Simulation summary

| Formula | Space group | Case | Theory | Remark | Result | experiment |
|---|---|---|---|---|---|---|
| ordered Mg0.25Cd0.625Hg0.125Te | Cm, #8 | - | HSE06 | - | computed largest eigenvalue gap in the neighborhood of the Fermi level 1.657 eV; computed E_gap (HOMO-LUMO) 1.657 eV | - |
| F3K3O3W | R3, #146 | K-site Ba (Ba_K) (site 2 of 3), 1 in 12 | r2SCAN0 | - | computed largest eigenvalue gap in the neighborhood of the Fermi level 5.711 eV; computed E_gap (HOMO-LUMO) 0.682 eV; total spin moment ms of the cell 1 Bohr magnetons; maximum site-projected spin moment 0.150 Bohr magnetons | undoped F3K3O3W (phase not stated): band gap 4.3 eV (single crystal, inter-band transition energy) |
| Br2Cs2ORb2 | I4/mmm, #139 | neutral vacancy on the Br sublattice (V_Br), 35-atom cell | HSE06 | - | computed largest eigenvalue gap in the neighborhood of the Fermi level 1.089 eV; computed E_gap (HOMO-LUMO) 0.291 eV; total spin moment ms of the cell 1 Bohr magnetons; maximum site-projected spin moment 0.010 Bohr magnetons | - |
| Hg2S5SeZn4 | P3m1, #156 | Hg-site In (In_Hg) (site 1 of 2), 1 in 6 | MGGAC | - | computed largest eigenvalue gap in the neighborhood of the Fermi level 1.318 eV; computed E_gap (HOMO-LUMO) 0.000 eV | - |
| H2IRbSe | Pmma, #51 | - | HSE06 | doubtful: it relaxed to a cell whose proportions differ from the given one's by over 8% | computed largest eigenvalue gap in the neighborhood of the Fermi level 4.527 eV; computed E_gap (HOMO-LUMO) 4.527 eV | - |
| MgMn2O8 | - | sheet | HSE06 | - | computed largest eigenvalue gap in the neighborhood of the Fermi level 3.087 eV; computed E_gap (HOMO-LUMO) 3.087 eV | - |
| hexagonal GeSb4Te7 | P-3m1, #164 | - | HSE06 | - | computed largest eigenvalue gap in the neighborhood of the Fermi level 0.540 eV; computed E_gap (HOMO-LUMO) 0.540 eV | GeSb4Te7 (amorphous): optical gap 0.5 eV (film, optical transmission) |
| As2Fr2Ge | C2/c, #15 | - | RS-DDH | - | computed largest eigenvalue gap in the neighborhood of the Fermi level 1.677 eV; computed E_gap (HOMO-LUMO) 1.677 eV | - |
| C2K2MgO6 | R-3m, #166 | Mg-site Na (Na_Mg), 1 in 4 | HISS | - | computed largest eigenvalue gap in the neighborhood of the Fermi level 7.206 eV; computed E_gap (HOMO-LUMO) 0.000 eV; total spin moment ms of the cell 1 Bohr magnetons; maximum site-projected spin moment 0.038 Bohr magnetons | - |
| Al2Se3 | P3m1, #156 | - | r2SCANh | - | computed largest eigenvalue gap in the neighborhood of the Fermi level 2.308 eV; computed E_gap (HOMO-LUMO) 2.308 eV | Al2Se3 (wurtzite, P63mc): band gap 3.1 eV (298 K) |
| AlCrMnO4 spinel | Imma, #74 | neutral Cr-on-Al antisite defect (Cr_Al), 28-atom cell | DD-r2SCANH | - | computed largest eigenvalue gap in the neighborhood of the Fermi level 4.287 eV; computed E_gap (HOMO-LUMO) 4.287 eV; total spin moment ms of the cell 5 Bohr magnetons; maximum site-projected spin moment 4.232 Bohr magnetons | - |
| BeCu2I4 | I-42m, #121 | Cu-site Mg (Mg_Cu), 1 in 10 | r2SCAN | - | computed largest eigenvalue gap in the neighborhood of the Fermi level 2.057 eV; computed E_gap (HOMO-LUMO) 0.318 eV | - |
| Ta2VO6 | P42/mnm | Cu substituting for Ta, 1 in 8 | HSE06 | not the ground state; doubtful: the cell isn't fully relaxed | computed largest eigenvalue gap in the neighborhood of the Fermi level 1.141 eV; computed E_gap (HOMO-LUMO) 1.141 eV; total spin moment ms of the cell 8 Bohr magnetons; maximum site-projected spin moment 1.658 Bohr magnetons | - |
| AlB4N5 | I-4, #82 | Al-site Pb (Pb_Al), 1 in 4 | HSE06 | - | computed largest eigenvalue gap in the neighborhood of the Fermi level 3.704 eV; computed E_gap (HOMO-LUMO) 1.429 eV; total spin moment ms of the cell 1 Bohr magnetons; maximum site-projected spin moment 0.197 Bohr magnetons | - |
| GdBi2O4Cl | P4/mmm | Sn substituting for Bi, under -3% of biaxial strain in the (001) plane, 12.5% Sn | DD-r2SCANH | doubtful | computed largest eigenvalue gap in the neighborhood of the Fermi level 2.045 eV | undoped GdBi2O4Cl (P4/mmm): band gap 2.34 eV (powder, diffuse reflectance) |
| ordered Sn0.3Ge0.1Si0.6 | Cm, #8 | - | HISS | - | computed largest eigenvalue gap in the neighborhood of the Fermi level 0.664 eV; computed E_gap (HOMO-LUMO) 0.664 eV | - |